Experimentally, TiB2 (P6/mmm) has a shear modulus of 263 GPa (isotropic average), a Young's modulus of 550 GPa (ceramic, hot-pressed), a C11 of 690 GPa (single crystal), a C12 of 56.5 GPa (single crystal, 300 K, rectangular parallelepiped resonance), a C13 of 95.25 GPa (single crystal, 300 K) and a C33 of 440 GPa (hexagonal, single crystal, 298 K). PET-OMAD-S (machine-learned potential) gives AlB2-type TiB2 (P6/mmm) a Voigt–Reuss–Hill shear modulus of 248.4 GPa, a VRH Young's modulus of 555.1 GPa, a second-order elastic constant C11 of 635.3 GPa, a second-order elastic constant C12 of 61.73 GPa, a second-order elastic constant C13 of 90.30 GPa and a second-order elastic constant C33 of 443.8 GPa.

MACE-MPA-0 (machine-learned potential) gives cubic In4BiSb3 (P-43m) (+2.4% uniaxial strain along [001]) (remark: without LO-TO splitting) a highest-frequency Γ mode without LO–TO splitting of 168 cm-1.

BLYP predicts that orthorhombic IrRhIn2 (Pmmm) (remark: doubtful: it includes the strain energy of another functional's geometry) has a ΔEf of -0.03 eV/atom.

MACE-MPA-0 (machine-learned potential) predicts that tetragonal MgCo2B2 (I4/mmm) has a ΔEf of -0.26 eV/atom.

hybrid DFT (HSE06) predicts that tetragonal Sn2PbSi5 (P-42m) (-0.75% uniaxial strain along [001]) (remark: without LO-TO splitting) has a highest-frequency Γ mode without LO–TO splitting of 437 cm-1.

MS2 predicts that Hf2TeSe3 (Cm) (remark: doubtful: it includes the strain energy of another functional's geometry) has a mixing energy relative to HfSe2 and HfTe2 in the P-3m1 structure of 5.604 meV/atom.

DFT (PBEsol) gives KSr2O6I (R-3) an ε(0) of 10.3.

DFT (PBEsol) gives tetragonal HfGeN2O (I4mm) (remark: without LO-TO splitting) a highest-frequency Γ mode without LO–TO splitting of 864 cm-1.

HISS gives monoclinic GaAl5P5As (Cm) a computed minimum direct band gap of 2.873 eV.

hybrid DFT (HSE06) predicts that trigonal ScHfNbO6 (P-31c) has a computed minimum direct band gap of 4.901 eV.

DFT (r2SCAN) predicts that RbCu3SSe (P3m1) has a mean atomic volume of 26.1 A^3/atom.

PET-OMat-S (machine-learned potential) predicts that monoclinic YScAg4 (C2/m) (remark: without LO-TO splitting) has a highest-frequency Γ mode without LO–TO splitting of 206 cm-1.

evGW0@r²SCAN predicts that orthorhombic AgRhSnS4 (Imma) has a computed minimum direct band gap of 1.794 eV.

DFT (PBEsol) gives monoclinic Cd4Hg2S3Te3 (Cm) a ΔEf of -0.35 eV/atom.

DFT (r2SCAN) gives trigonal BaSbAs (P3m1) a ΔEf of -0.85 eV/atom.

hybrid DFT (HSE06) gives monoclinic In8SnPb (C2/m) (-0.8% biaxial strain in the (010) plane) a DOS near EF (about ±0.2 eV) of 0.396 states/eV per atom and a mean in-plane stress (negative in compression) of -0.414 GPa.